- Y2ScAg (No. 123): r²SCAN formation energy -0.11 eV/atom
- PuMg2Sb2 (No. 164): r2SCAN+rVV10 volume 28.0 Å³/atom
- Y2HfPd9 (P4/mmm): r²SCAN reflectance (450 nm) 60 %, reflectance (550 nm) 56 %, reflectance (633 nm) 53 %, reflectance (650 nm) 52 %
- TiO2-II: GW (G₀W₀@r2SCAN) theoretical band gap 4.21 eV [measured: TiO2 (Pbcn): band gap = 3.18 eV (powder, nanostructure, valence-loss EELS and UV-VIS diffuse reflectance)]
- TiNbAl2 (P4/mmm): r²SCAN width of hyperbolic range 0.00 eV, mean interband ε2 from 800 to 2500 nm 35
- La2InO2 (No. 139): r²SCAN gap slope with pressure 17.1 meV/GPa, theoretical gap slope with log volume -0.94 eV, theoretical least direct gap slope with log volume -0.34 eV, log moment slope with log volume 0.05, hydrostatic bulk modulus 54.8 GPa
- Sr3BCNCl2 (Pnma): r²SCAN volume 21.7 Å³/atom
- Pt2HfO6 (No. 162): r²SCAN hole mass (in the ab plane) 4.2 m_e, hole mass (along c) 2.6 m_e
- C6H13CdNO9 (No. 4): r2SCAN+rVV10 electrons per atom (filled shells, C 2p) 2.3, band centre from the valence band top (filled shells, C 2p) -5.11 eV, electrons per atom (filled shells, O 2p) 4.8, band centre from the valence band top (filled shells, O 2p) -3.19 eV
- Ba2MgBiAs (No. 36): r2SCAN + SOC valence spin splitting 29 meV, valence spin splitting coefficient α 0.52 eV Å, conduction spin splitting 24 meV, conduction spin splitting coefficient α 0.67 eV Å
- CuZr2S4 (Fd-3m): r²SCAN colour CIELAB (L*) 68, colour CIELAB (a*) -7, colour CIELAB (b*) 11, colour CIELAB (C*) 13
- Mg14SnSi (No. 187): r²SCAN volume 21.7 Å³/atom